First-principles data

triclinic Cu₈FeGa₇O₁₆ (space group No. 1) was studied in r²SCAN (remark: the magnetic order is undecided), where its largest atomic moment equals 3.53 μB, its magnetisation equals 0.16 T and its lead of parallel spins over the best other order equals -1 meV per magnetic atom.
orthorhombic MgInCrSe₄ (space group No. 74) was studied in r²SCAN, where its largest atomic moment equals 2.95 μB, its magnetisation equals 0.00 T and its lead of parallel spins over the best other order equals -9 meV per magnetic atom.
Within r2SCAN+U, dolerophanite (copper oxysulfate) is found to have a largest atomic moment of 0.70 μB, a magnetisation of 0.00 T and a lead of parallel spins over the best other order of -6 meV per magnetic atom. As measured, it has an ordered moment of 0.86 μB (monoclinic dolerophanite, for Cu, 1.5 K, neutron powder diffraction). As measured, CuS0.5O2.5 (alloy, C2/m) has a saturation moment per atom of 0.0575 μB (along b, 1.5 K, neutron diffraction).
Within r2SCAN+rVV10, monoclinic ZnFeSi₂O₆ (space group No. 15) (remark: the magnetic order is undecided) is found to have a largest atomic moment of 3.46 μB, a magnetisation of 0.43 T and a lead of parallel spins over the best other order of -2 meV per magnetic atom.
Within r²SCAN, monoclinic La₂₈Pd₁₁Pt (space group No. 8) (remark: the magnetic order is undecided) is found to have a largest atomic moment of 0.11 μB, a magnetisation of 0.00 T and a size of the spin polarisation at Fermi level of 0.00 %.
Within r²SCAN, rhombohedral gadolinium oxyfluoride is found to have a largest atomic moment of 6.87 μB, a magnetisation of 0.00 T and a lead of parallel spins over the best other order of -3 meV per magnetic atom.
Within r²SCAN, tetragonal CoCu₃Al₄ (space group No. 123) is found to have a largest atomic moment of 0.88 μB, a magnetisation of 0.00 T, a size of the spin polarisation at Fermi level of 0.00 % and a lead of parallel spins over the best other order of -6 meV per magnetic atom.
Within r²SCAN, orthorhombic ZrFe₆Al₆ (space group No. 71) is found to have a largest atomic moment of 2.24 μB, a magnetisation of 0.78 T, a size of the spin polarisation at Fermi level of 10 % and a lead of parallel spins over the best other order of 5 meV per magnetic atom.
Within r²SCAN, hexagonal Zr₃Ti₂Ga₃ (space group No. 193) (remark: the magnetic order is undecided) is found to have a largest atomic moment of 0.60 μB, a magnetisation of 0.14 T, a size of the spin polarisation at Fermi level of 47 % and a lead of parallel spins over the best other order of 1 meV per magnetic atom.
Within r2SCAN+rVV10, rhombohedral Ni₃S₈ (space group No. 148) is found to have a largest atomic moment of 1.09 μB, a magnetisation of 0.07 T, a size of the spin polarisation at Fermi level of 27 % and a lead of parallel spins over the best other order of -26 meV per magnetic atom.
rhombohedral CuNiS₂ (space group No. 160) was studied in r2SCAN+rVV10, where its largest atomic moment equals 0.99 μB, its magnetisation equals 0.20 T, its size of the spin polarisation at Fermi level equals 76 % and its lead of parallel spins over the best other order equals 38 meV per magnetic atom.
Within r²SCAN, rhombohedral CeThCN (space group No. 160) (remark: the magnetic order is undecided) is found to have a largest atomic moment of 0.45 μB, a magnetisation of 0.00 T, a size of the spin polarisation at Fermi level of 0.00 % and a lead of parallel spins over the best other order of -1 meV per magnetic atom.
hexagonal Cs₃Fe₂F₉ (space group No. 194) was studied in r2SCAN+U (remark: the magnetic order is undecided), where its largest atomic moment equals 3.99 μB, its magnetisation equals 0.00 T and its lead of parallel spins over the best other order equals 0.0 meV per magnetic atom.
monoclinic MnGa₁₅Bi₈P₈ (space group No. 5) was studied in r2SCAN+rVV10, where its largest atomic moment equals 3.88 μB, its magnetisation equals 0.06 T, its size of the spin polarisation at Fermi level equals 87 % and its lead of parallel spins over the best other order equals 12 meV per magnetic atom.
monoclinic Tm₄Co₂Cd₃ (space group No. 10) was studied in r²SCAN (remark: 4f moments left out; the magnetic order is undecided), where its largest atomic moment equals 1.23 μB, its magnetisation equals 0.08 T, its size of the spin polarisation at Fermi level equals 3 % and its lead of parallel spins over the best other order equals 4 meV per magnetic atom.
Within HSE, orthorhombic Y₂CrSbO₇ (space group No. 74) (remark: the magnetic order is undecided) is found to have a largest atomic moment of 2.49 μB, a magnetisation of 0.27 T and a lead of parallel spins over the best other order of 0.0 meV per magnetic atom. Measurements on Y2CrSbO7 (pyrochlore, Cr/Sb disordered, Fd-3m) find a saturation moment per atom of 0.2355 μB (powder, in a saturating field, SQUID magnetometry).
Sr3PbNiO6 (space group R-3c) was studied in r²SCAN (remark: the magnetic order is undecided), where its largest atomic moment equals 1.65 μB, its magnetisation equals 0.14 T and its lead of parallel spins over the best other order equals 0.0 meV per magnetic atom.
tetragonal Sr₇Cu₈TiO₁₆ (space group No. 139) was studied in r2SCAN+U (remark: the magnetic order is undecided), where its largest atomic moment equals 0.80 μB, its magnetisation equals 0.03 T and its size of the spin polarisation at Fermi level equals 1 %.
Within r2SCAN+U, orthorhombic TaNb₈Mo₇O₃₂ (space group No. 69) (remark: the magnetic order is undecided) is found to have a largest atomic moment of 1.71 μB, a magnetisation of 0.06 T, a size of the spin polarisation at Fermi level of 0.00 % and a lead of parallel spins over the best other order of -41 meV per magnetic atom.
Ca3Fe2Re2O12 (space group P1) was studied in r²SCAN, where its largest atomic moment equals 3.71 μB, its magnetisation equals 0.42 T, its size of the spin polarisation at Fermi level equals 100 % and its lead of parallel spins over the best other order equals 16 meV per magnetic atom.
Within GGA-PBEsol, triclinic MnPd₇₂Si₂₃ (space group No. 1) (remark: the magnetic order is undecided) is found to have a largest atomic moment of 3.72 μB, a magnetisation of 0.04 T and a size of the spin polarisation at Fermi level of 7 %.
Lu₂MnS₄ thiospinel was studied in r²SCAN, where its largest atomic moment equals 4.28 μB, its magnetisation equals 0.00 T and its lead of parallel spins over the best other order equals -6 meV per magnetic atom.
Within r²SCAN, Ag3Zr2F14 (space group P-1) is found to have a largest atomic moment of 0.61 μB, a magnetisation of 0.00 T and a lead of parallel spins over the best other order of -40 meV per magnetic atom.
Within r²SCAN, tetragonal Co₁₄Au (space group No. 136) is found to have a largest atomic moment of 2.06 μB, a magnetisation of 1.79 T, a size of the spin polarisation at Fermi level of 69 % and a lead of parallel spins over the best other order of 118 meV per magnetic atom.
AgMnPO4 (space group P-1) was studied in r2SCAN+U, where its largest atomic moment equals 4.19 μB, its magnetisation equals 0.00 T and its lead of parallel spins over the best other order equals -8 meV per magnetic atom.
triclinic MoBe₈Si₇As₁₂P₄ (space group No. 1) was studied in r²SCAN (remark: the magnetic order is undecided), where its largest atomic moment equals 1.25 μB, its magnetisation equals 0.04 T and its lead of parallel spins over the best other order equals -3 meV per magnetic atom.
Within r2SCAN+rVV10, hexagonal Sc₁₀Tl₃Sb₃ (space group No. 189) (remark: the magnetic order is undecided) is found to have a largest atomic moment of 0.16 μB, a magnetisation of 0.04 T, a size of the spin polarisation at Fermi level of 9 % and a lead of parallel spins over the best other order of 3 meV per magnetic atom.
Within r2SCAN+U, triclinic RaSr₃Ca₄Co₄(PO₄)₈ (space group No. 1) is found to have a largest atomic moment of 2.59 μB, a magnetisation of 0.00 T and a lead of parallel spins over the best other order of -2 meV per magnetic atom.
rhombohedral GdBiTe₃ (space group No. 160) was studied in HSE06+D3 (remark: the magnetic order is undecided), where its largest atomic moment equals 7.05 μB and its magnetisation equals 0.00 T.
Within r²SCAN, CaEuIn (space group Pnma) is found to have a largest atomic moment of 7.00 μB, a magnetisation of 0.00 T, a size of the spin polarisation at Fermi level of 0.00 % and a lead of parallel spins over the best other order of -21.1 meV per magnetic atom.
orthorhombic MnIr₂ (space group No. 71) was studied in r²SCAN, where its largest atomic moment equals 3.35 μB, its magnetisation equals 0.00 T, its size of the spin polarisation at Fermi level equals 0.00 % and its lead of parallel spins over the best other order equals -173 meV per magnetic atom.
Mn16O3SF24 (space group I-42m) was studied in r2SCAN+U, where its largest atomic moment equals 4.21 μB, its magnetisation equals 0.00 T and its lead of parallel spins over the best other order equals -24 meV per magnetic atom.